* HZO (Pc), -4.5% biaxial strain in the (001) plane: DFT-PBEsol unit-cell parameter a 4.801 Å, b lattice parameter 4.995 Å, unit cell dimension c 5.219 Å, ρ 8.856 g/cc, ⟨dNN⟩ 2.022 Å, smallest first-neighbour distance of hafnium 1.984 Å
* CdGa₂SnO₆ (P3̄m1): PBE+D3(BJ) unit-cell parameter a 3.254 Å, unit cell dimension c 13.57 Å, ρ 6.224 g/cc, ⟨dNN⟩ 1.976 Å
* InGaAlP₃ (P3m1), +4.5% shear strain between [0001] and [11-20]: PET-OMAD-S (machine-learned potential) E(ε) − E(0) 4.359 meV/atom, τ 1.426 GPa
* TaVSe₅ (Pm): revPBE (remark: doubtful: it includes the strain energy of another functional's geometry) ΔHf -0.4 eV atom⁻¹
* GeSi₄C₅ (P3m1): HSE06@PBE computed lowest direct band-gap energy E_dir 3.795 eV
* PdAg₃ (P6̄m2): WC average DOS within approximately ±0.2 eV of the Fermi level 0.361 states/eV per atom, avg. Fermi velocity vF 8.714 10⁵ m/s
* CuPt-ordered InGaSb₂, +2% uniaxial strain along [0001]: PBE+D3(BJ) E(ε) − E(0) 2.895 meV/atom, σ (uniaxial, tension positive) 1.492 GPa
* Heusler TmAu2In (Fm-3m): MACE-MPA-0 (machine-learned potential) volume 21 Å³/atom; vs experiment: volume = 20.14 Å³/atom (diffraction)
* HfTi2O6 (C222), at 1 GPa: DFT-PBE volume 21 Å³/atom
* cubic YSn₃: PET-OMat-S (machine-learned potential) volume 26 Å³/atom
* Cs₂HgTe (Fm3̄m): DFT-r2SCAN bulk modulus K 13 GPa
* lithium hexafluoroarsenate (R3̄), -1.6% biaxial strain in the (0001) plane: DFT-PBEsol (remark: doubtful: two programs disagree under PBEsol) volume 12 Å³/atom